First-principles data

According to HSE, Te substituting for Se (site 3 of 3) in Mg4Zn4S5Se3 [P3m1] (1 in 9) has a theoretical widest gap near the Fermi level of 2.570 eV and a theoretical gap between filled and empty levels of 2.570 eV.
According to HSE12s, triclinic BiTaO4 has a theoretical widest gap near the Fermi level of 4.404 eV and a theoretical gap between filled and empty levels of 4.404 eV. Experimentally, it has a band gap of 3.06 eV (powder, UV-vis diffuse reflectance).
According to HSE, a Si atom occupying an As lattice site (site 3 of 5) in In4Ga2PAs5 [#25] (on 1 of 10 sublattice sites) has a theoretical widest gap near the Fermi level of 0.433 eV and a theoretical gap between filled and empty levels of 0.000 eV.
At the DD-r2SCANH level, Cd6S4SeTe [#146] shows a theoretical widest gap near the Fermi level of 2.144 eV and a theoretical gap between filled and empty levels of 2.144 eV.
At the GGA-PBEsol level, a neutral Hf-site vacancy in La2HfZrO7 (lanthanum hafnium zirconium oxide) [#74] (44-atom supercell) shows a theoretical widest gap near the Fermi level of 3.543 eV and a theoretical gap between filled and empty levels of 0.000 eV.
At the HSE06+D3(BJ) level, a Zn atom occupying an In lattice site (site 2 of 3) in In3GaSe4 (indium gallium selenide) [#160] (on 1 of 12 sublattice sites) shows a theoretical widest gap near the Fermi level of 0.798 eV and a theoretical gap between filled and empty levels of 0.000 eV.
At the rSCAN level, Föppl-structure LiO shows a theoretical widest gap near the Fermi level of 2.942 eV and a theoretical gap between filled and empty levels of 2.942 eV. When it is measured, the optical gap is 3.0 eV (powder, 295 K, UV/Vis diffuse reflectance).
According to HSE, a Mg atom occupying a Sn lattice site in kesterite Cu2ZnSnSe4 (on 1 of 5 sublattice sites) has a theoretical widest gap near the Fermi level of 0.895 eV and a theoretical gap between filled and empty levels of 0.000 eV. Experimentally, undoped Cu2ZnSnSe4 (kesterite, I-4) has a band gap of 1.05 eV (300 K, direct).
According to GGA-PBEsol, a Mo atom occupying a Nb lattice site in RbNbAsO5Cl [#129] (on 1 of 4 sublattice sites) (remark: doubtful) has a theoretical widest gap near the Fermi level of 2.023 eV.
According to TM, a Cr atom occupying a Sc lattice site in delafossite ScCuO2 [#166] (on 1 of 7 sublattice sites) has a theoretical widest gap near the Fermi level of 2.025 eV and a theoretical gap between filled and empty levels of 2.025 eV. In the lab, undoped ScCuO2 (3-layer polytype, R-3m) shows an optical gap of 3.88 eV (powder, UV-vis absorption spectra).
According to HSE, a Se atom occupying a P lattice site in Fr4ZnP2 (francium zinc phosphide) [#166] (on 1 of 8 sublattice sites) has a theoretical widest gap near the Fermi level of 0.566 eV and a theoretical gap between filled and empty levels of 0.000 eV.
According to LDA, a N atom occupying a S lattice site (site 2 of 2) in Pb7S3Se4 [#12] (on 1 of 9 sublattice sites) has a theoretical widest gap near the Fermi level of 0.255 eV and a theoretical gap between filled and empty levels of 0.000 eV.